{"formula": "Mn3Co", "sg": "P4/mmm", "xc": "vdW-DF-C09", "remark": "doubtful", "net spin moment [Bohr magnetons per atom]": 1.42}
{"formula": "Ru2Ir2Co(11-20) slab", "sg": "R3m", "case": "thickness t = 6.7 Å", "xc": "GGA-PBEsol", "net spin moment [Bohr magnetons per atom]": 0.31}
{"formula": "Mn4RhAu3Sb4", "sg": "P-43m", "xc": "LAK", "net spin moment [Bohr magnetons per atom]": 1.52}
{"formula": "neodymium arsenate (NdAsO4)", "sg": "I41/a", "case": "(001) surface plane, thickness t = 5.7 Å", "xc": "N12-SX", "net spin moment [Bohr magnetons per atom]": 0.50}
{"formula": "Rh2Co3(10-11) slab", "sg": "R-3m", "case": "thickness t = 4.5 Å", "xc": "r²SCAN", "net spin moment [Bohr magnetons per atom]": 1.67}
{"formula": "Fe2CoPd8", "sg": "C2/m", "xc": "r²SCAN", "net spin moment [Bohr magnetons per atom]": 1.02}
{"formula": "Fe4Ir(110) slab", "sg": "I4/m", "case": "thickness t = 13.7 Å", "xc": "TM", "net spin moment [Bohr magnetons per atom]": 2.24}
{"formula": "W2Fe3P", "sg": "P63/mmc", "case": "(10-10) surface, 12.3 Å film", "xc": "HSE", "net spin moment [Bohr magnetons per atom]": 1.34}
{"formula": "YCo2P2(100) slab", "sg": "P4/nmm", "case": "thickness t = 5.8 Å", "xc": "r²SCAN", "net spin moment [Bohr magnetons per atom]": 0.27}
{"formula": "Co2P2O7", "sg": "P21/c", "case": "(010) surface, 4.8 Å film", "xc": "HSE", "remark": "not the ground state", "net spin moment [Bohr magnetons per atom]": 0.55}
{"formula": "Fe2Pt3Al(010) slab", "sg": "Cmmm", "case": "thickness t = 17.5 Å", "xc": "GGA-PBEsol", "net spin moment [Bohr magnetons per atom]": 1.09}
{"formula": "CaFeNiAs2", "case": "(100)-cut slab, thickness ≈ 8 Å, Sb substituted for the outermost As", "xc": "r²SCAN", "net spin moment [Bohr magnetons per atom]": 0.57}
{"formula": "Pt2Cu", "case": "(0001)-cut slab, thickness ≈ 13 Å, Ni substituted for the outermost Pt", "xc": "HSE", "net spin moment [Bohr magnetons per atom]": 0.26}
{"formula": "Ba2RuAlO6", "sg": "Fm-3m", "xc": "GGA-PBEsol", "remark": "not the ground state", "net spin moment [Bohr magnetons per atom]": 0.28}
{"formula": "RuTlTeO6(11-20) slab", "sg": "P312", "case": "thickness t = 10.5 Å", "xc": "r²SCAN", "net spin moment [Bohr magnetons per atom]": 0.01}
{"formula": "quaternary Heusler CrFeCoGe", "experimental value": "saturation moment per atom 0.75 μB (polycrystal, 5 K, M(H) in a PPMS)", "xc": "BEEF-vdW", "net spin moment [Bohr magnetons per atom]": 0.75}